First-principles data

Crystal & Space group & Functional & Remark & ΔHf [eV atom⁻¹] & measured \\
\hline
Y2Ag2Ga3 & C2/m & r²SCAN & - & -0.5 & - \\
Sn4Ge10SiC & P1 & DFT-LDA & - & 0.2 & - \\
Ca3Pd2Au & P4/mmm & PET-MAD-S 1.6 (machine-learned potential) & - & -0.7 & - \\
BaNiSi & Cmce & r2SCAN+rVV10 & - & -0.5 & - \\
SrCa3Pd4P4 & Pmm2 & WC & doubtful: it includes the strain energy of another functional's geometry & -1.1 & - \\
Nb2RhAl3 & P63/mmc & MS1 & - & -0.7 & - \\
Tl4In3GaC6 & Pm & OFR2 & doubtful: it includes the strain energy of another functional's geometry & 1.1 & - \\
AcHO2 & P21/m & DFT-LDA & doubtful: it includes the strain energy of another functional's geometry & -2.9 & - \\
Nb2W5C2N5 & P-6m2 & DFT-LDA & doubtful: it includes the strain energy of another functional's geometry & -0.8 & - \\
ScInGaAlAs4 & Pm & SevenNet-l3i5 (machine-learned potential) & - & -0.5 & - \\
CsCl-type CaPd & Pm-3m & r2SCAN+D3(BJ)-ATM & - & -0.7 & - \\
PtF4 & I41md & r²SCAN & doubtful: two programs disagree under PBEsol & -1.4 & PtF4 (Fdd2): formation enthalpy -1.412 eV per atom (at 298 K, by solution calorimetry) \\
Li6P2Te7Se & Pm & DFT-LDA & doubtful: it includes the strain energy of another functional's geometry & -0.5 & - \\
MnNi3Se4 & P-43m & HSE & doubtful: it includes the strain energy of another functional's geometry & -0.1 & - \\
ScInGa2O6 & Imm2 & r²SCAN & - & -2.5 & - \\
YMoN3 & P21/m & PET-OMAD-S (machine-learned potential) & - & -1.0 & - \\
Ti5NbZn6 & Immm & r²SCAN & doubtful & -0.2 & - \\
Li2UF8 & I4/mmm & HSE & - & -3.2 & - \\
TaNb3Pd8 & Immm & r2SCAN+SOC & doubtful: it includes the strain energy of another functional's geometry & -0.4 & - \\
LiCrCoIO6 & R3 & GGA-PBEsol & - & -1.2 & - \\
Ba8Te2SeSI4 & Immm & SG4 & doubtful: it includes the strain energy of another functional's geometry & -1.7 & - \\
Mn3Rh2Pt & P-3m1 & vdW-DF2 & doubtful: it includes the strain energy of another functional's geometry & -0.3 & - \\
CoZnSn & Ama2 & MACE-MPA-0 (machine-learned potential) & - & -0.1 & - \\
La2AlSi & Amm2 & GGA-PBEsol & - & -0.6 & - \\
In3Ga3Al2P2As6 & C2 & GGA-PBEsol & - & -0.3 & - \\
Be4Sn4P6BiSb & P1 & r²SCAN & - & -0.2 & - \\
ThCr2Si2-type HoFe2Si2 & - & GGA-PBEsol & - & -0.7 & - \\
PtAuAg2 & C2/m & vdW-DF3-opt2 & doubtful: it includes the strain energy of another functional's geometry & 0.0 & - \\
HfZrIr3W & R3m & optB88-vdW & - & -0.7 & - \\
vacancy-ordered double perovskite rubidium hexachlorostannate & Fm-3m & GGA-PBEsol & - & -1.6 & formation enthalpy -1529 kJ/mol (single crystal, 298 K) \\
LaAu2GaSi & P4/nmm & r2SCAN+D3(BJ) & - & -0.8 & - \\
CaMg2AsP & Cmmm & r²SCAN & - & -0.9 & - \\